Simulation summary

- AgPt3 (Cmmm, #65): PBEsol mean atomic volume 15.3 Å³ per atom; vs measured: AgPt3 (Pm-3m): volume 14.83 Å³/atom (diffraction)